SrAu5 (P6/mmm): calculated and measured properties

Lattice constant a
- calculated, PBEsol: 5.595 Å
- calculated, PBE: 5.691 Å
- calculated, LDA: 5.535 Å
- calculated, r2SCAN: 5.664 Å
- lab: 5.627 Å (diffraction)

Lattice constant c
- calculated, PBE: 4.677 Å
- calculated, r2SCAN: 4.635 Å
- calculated, PBEsol: 4.574 Å
- calculated, LDA: 4.537 Å
- lab: 4.616 Å (diffraction)

Volume
- calculated, SevenNet-0 (machine-learned potential): 22.08 Å³/atom
- calculated, AM05: 21.07 Å³/atom
- calculated, MS2: 20.68 Å³/atom
- calculated, PBE: 21.88 Å³/atom
- calculated, vdW-DF2: 24.55 Å³/atom
- calculated, MACE-MPA-0 (machine-learned potential): 22.08 Å³/atom
- calculated, SCAN: 20.77 Å³/atom
- calculated, r2SCAN+D3(BJ): 20.96 Å³/atom
- calculated, PBEsol: 20.68 Å³/atom
- calculated, LDA: 20.16 Å³/atom
- calculated, r2SCAN: 21.32 Å³/atom
- calculated, BEEF-vdW: 22.74 Å³/atom
- calculated, HSE06: 21.49 Å³/atom
- calculated, SCAN+rVV10: 20.56 Å³/atom
- lab: 21.10 Å³/atom (diffraction)